DFT results

[PBE] tetragonal NaCa2LaTi4O12 (P-42m), +0.8% (100) biaxial strain: volume = 12 Å³ per atom
[PBE] rock-salt BaSe: volume = 37 Å³ per atom [experimental value: volume = 35.94 Å³/atom (diffraction)]
[PBE] rhombohedral PbSc2B2O7 (R32), uniaxially strained by +1% along [0001]: volume = 17 Å³ per atom
[PBE] PbCdSSe (R3m), +1% uniaxial strain along [0001]: volume = 25 Å³ per atom
[LDA] tetragonal PbSnO3 (P4mm): volume = 13 Å³ per atom [experimental value: PbSnO3 (Fd-3m): volume = 15.39 Å³/atom (diffraction)]
[r2SCAN] hexagonal CSi5 (P-6m2), +0.5% (0001) biaxial strain: volume = 17 Å³ per atom
[PBE+D3(BJ)] VCl3 (R-3), at 6 GPa: volume = 19 Å³ per atom [experimental value: VCl3 (R-3) at ambient pressure: volume = 22.62 Å³/atom (diffraction)]
[PBEsol] orthorhombic Zn3SSe2 (Cmc2_1), -3% (100) biaxial strain: volume = 21 Å³ per atom
[MACE-MPA-0 (machine-learned potential)] orthorhombic FePt2Ni (Pmmm), uniaxially strained by +2.4% along [001]: volume = 14 Å³ per atom
[PET-OMat-S (machine-learned potential)] MoWO6 (P4/mmm), +1% biaxial strain in the (001) plane: volume = 14 Å³ per atom
[SevenNet-0 (machine-learned potential)] tetragonal Pb2HfNbO6 (I4mm): volume = 14 Å³ per atom
[rev-vdW-DF2] orthorhombic CoZrH3 (Cmcm), opposite spins on successive (001) layers: volume = 8 Å³ per atom
[LDA] tetragonal Sc2ZnSi (P4/mmm): volume = 17 Å³ per atom
[PBE] tetragonal ordered Hf0.5Zr0.5O2 (P-4m2): volume = 11 Å³ per atom
[PBEsol] Pb2SnGe (P-4m2): volume = 35 Å³ per atom
[LDA] zinc-blende SrO (F-43m): volume = 21 Å³ per atom [experimental value: SrO (Fm-3m): volume = 17.01 Å³/atom (diffraction)]
[PBE] L12 CdPt3: volume = 16 Å³ per atom
[LDA] SnOS (P213): volume = 15 Å³ per atom
[MACE-MPA-0 (machine-learned potential)] LiMg6GaO8 (P4/mmm): volume = 10 Å³ per atom
[rev-vdW-DF2] cubic TiH2, external pressure of 4.5 GPa: volume = 7 Å³ per atom [experimental value: TiH2 (Fm-3m) at ambient pressure: volume = 7.25 Å³/atom (diffraction)]
[PET-OMAD-S (machine-learned potential)] orthorhombic Pd3Cu (Cmmm), -1.6% (001) biaxial strain: volume = 14 Å³ per atom
[Tersoff (force field)] monoclinic ordered Ge0.2Si0.8 (Cm), -1% (100) biaxial strain: volume = 20 Å³ per atom
[MACE-MPA-0 (machine-learned potential)] tetragonal Pb2HfTiO6 (P4mm), -0.8% (110) biaxial strain: volume = 14 Å³ per atom
[PBEsol] cubic K3PCl6 (Fm-3m): volume = 29 Å³ per atom
[PET-OMAD-S (machine-learned potential)] AuAg9In2 (Cmmm), -1.2% biaxial strain in the (001) plane: volume = 17 Å³ per atom
[PBE] orthorhombic Zr2NiZnGe2 (Immm), -1.6% (010) biaxial strain: volume = 16 Å³ per atom
[RPBE] hexagonal LaAgZn (P-6m2): volume = 25 Å³ per atom
[PBE+D3(BJ)] monoclinic SbGaSe2Te (Pm): volume = 25 Å³ per atom
[rev-vdW-DF2] InTaSe4 (P-6m2): volume = 24 Å³ per atom
[PET-OMat-S (machine-learned potential)] orthorhombic ZrTiGe2Si2 (F222), +1.5% (001) biaxial strain: volume = 17 Å³ per atom
[PET-MAD-S 1.6 (machine-learned potential)] Cs2SnGeCl6 (P4/mmm): volume = 32 Å³ per atom
[PBE+D3(BJ)] trigonal Al4TeSe2S (P3m1), -0.75% (0001) biaxial strain: volume = 25 Å³ per atom